According to PBE, RhPt2 (Pnma) has a cell volume per atom of 15.1 Å³ per atom.

According to PBE, Ta3IrB6 (Amm2) has a calculated band gap of 0.00 eV.

According to HSEsol, RbTl2I3 (I4/mmm) has a magnetic moment per atom of 0.00 Bohr magnetons per atom.

At the HSE06 level, ZnMoN2 (P63mc) shows a calculated direct band gap of 2.12 eV.

According to r²SCAN+U+rVV10, SrLaMnO4 (Cmmm) has a ρ of 6.09 g/cm3, a ΔE vs. competing phases of -6 meV per atom and a density of states at the Fermi energy of 0.07 per eV per atom.

According to r²SCAN, MgOsSn4 (I4/mcm) has a cell volume per atom of 21.6 Å³ per atom.

At the r²SCAN+rVV10 level, rubidium tantalate (R3m) shows a cell volume per atom of 13.1 Å³ per atom. As measured, RbTaO3 (C2/m) has a volume of 16.53 Å³/atom (diffraction).

At the PBE level, LiY4Sn4 (P2_1/c) shows a cell volume per atom of 27.1 Å³ per atom.

At the r²SCAN level, Mn4Ni3As4 (P-43m) shows a max. atomic moment of 3.91 μ_B, a saturation magnetic polarisation J_s of 1.11 T, an absolute DOS spin polarization at E_F of 68 % and a ferromagnetic stabilization energy relative to the lowest competing magnetic order of 55 meV per magnetic atom.

According to r²SCAN+U, CoMnFeO4 (Pnma) has a cell volume per atom of 10.8 Å³ per atom.

According to r²SCAN, NaYRuH6 (F-43m) has a magnetic moment per atom of 0.00 Bohr magnetons per atom.

At the HSE06 level, CsH3 (R3m) shows a calculated direct band gap of 4.29 eV.

At the r²SCAN+rVV10 level, CsNaCu2Se4 (P-42_1m) shows a magnetic moment per atom of 0.00 Bohr magnetons per atom.

At the r²SCAN+U level, Na2Fe(CO3)2 (P-1) shows a max. atomic moment of 3.47 μ_B, a saturation magnetic polarisation J_s of 0.00 T and a ferromagnetic stabilization energy relative to the lowest competing magnetic order of -6 meV per magnetic atom.

At the r²SCAN+U level, CuCrF5 (C2/c) shows a ΔH_f of -2.51 eV atom⁻¹.

At the r²SCAN+rVV10 level, CsSb2S4 (P-1) shows a cell volume per atom of 28.1 Å³ per atom.

According to r²SCAN+D4, stibnite-type bismuth trisulfide has a ρ of 6.75 g/cm3 and a ΔE vs. competing phases of -83 meV per atom. In the lab, it shows a density of 6.78 g/cm³ (bismuthinite).

At the r²SCAN level, Sr7V2H2O9 (Immm) shows a cell volume per atom of 14.3 Å³ per atom.

At the r²SCAN level, RbAuI3 (C2/m) shows a ρ of 5.22 g/cm3, a ΔE vs. competing phases of -12 meV per atom and a crystal binding energy relative to isolated atoms of 2.37 eV atom⁻¹.

According to r²SCAN0, magnesite (magnesium carbonate) has a calculated band gap of 8.51 eV.

According to r²SCAN+rVV10, vanadia (Cmcm) has a magnetic moment per atom of 0.00 Bohr magnetons per atom.

According to r²SCAN, HfNbSi4 (Amm2) has a cell volume per atom of 15.6 Å³ per atom.

According to r²SCAN, LaRhGe (Pnma) has a cell volume per atom of 20.7 Å³ per atom.

According to r²SCAN, NaLaTiReO6 (P2_1) has a ΔH_f of -2.77 eV atom⁻¹.